First-principles data

- InAlO3 (R3m), -2.25% biaxial strain in the (10-10) plane, other dimensions held: PBEsol theoretical minimum direct band gap 2.596 eV
- ordered Sn0.25Ge0.75Se (Pm), -1.5% uniaxial strain along [010]: rev-vdW-DF2 lattice constant a 4.480 Å, b lattice parameter 3.904 Å, cell length c 11.19 Å, calculated density 5.536 g/cm³, nearest-neighbor distance averaged over all atoms 2.614 Å, shortest Ge–X distance (X in the first shell) 2.569 Å
- Bi2Se3 (Pnma), at 3 GPa: LDA volume 25.0 Å³/atom; vs measured: Bi2Se3 (Pnma) at ambient pressure: volume = 28.11 Å³/atom (diffraction)
- ordered Nb0.5Ta0.5B (P4/mmm), on the lattice of NbTaC2: PET-MAD-S 1.6 (machine-learned potential) Voigt–Reuss–Hill shear modulus 185.3 GPa, Young's modulus E in the Hill approximation 454.1 GPa, C11 512.0 GPa, C12 231.0 GPa, C13 85.04 GPa, C33 653.1 GPa
- 1T-TiSe2, at 2 GPa: PBE+D3(BJ) electronic density of states near the Fermi level (within about 0.2 eV) 0.318 states/eV per atom, mean Fermi velocity ⟨vF⟩ 4.465 10⁵ m/s
- In2NSb (P-4m2): r²SCAN volume 24.0 Å³/atom
- Mn2GdSb2 (P-3m1): MACE-MPA-0 (machine-learned potential) volume 24.5 Å³/atom
- HgPbSe2 (Cm): r²SCAN+rVV10 CBM effective mass 0.52 m_e
- Li3V4FeO12 (C2): PBE+U largest on-site spin moment 4.290 μ_B
- RuHgP2 (R3m): r²SCAN electronic density of states near the Fermi level (within about 0.2 eV) 0.741 states/eV per atom, mean Fermi velocity ⟨vF⟩ 3.983 10⁵ m/s
- Ga2Pt3Sb2 (C2/m): LDA theoretical Eg 0.00 eV
- NbTaHf2C4 (C2/m), -1.5% biaxial strain in the (001) plane: PBE longest Ta bond length in the first coordination shell 2.255 Å, strain along the (001) plane normal 0.748 %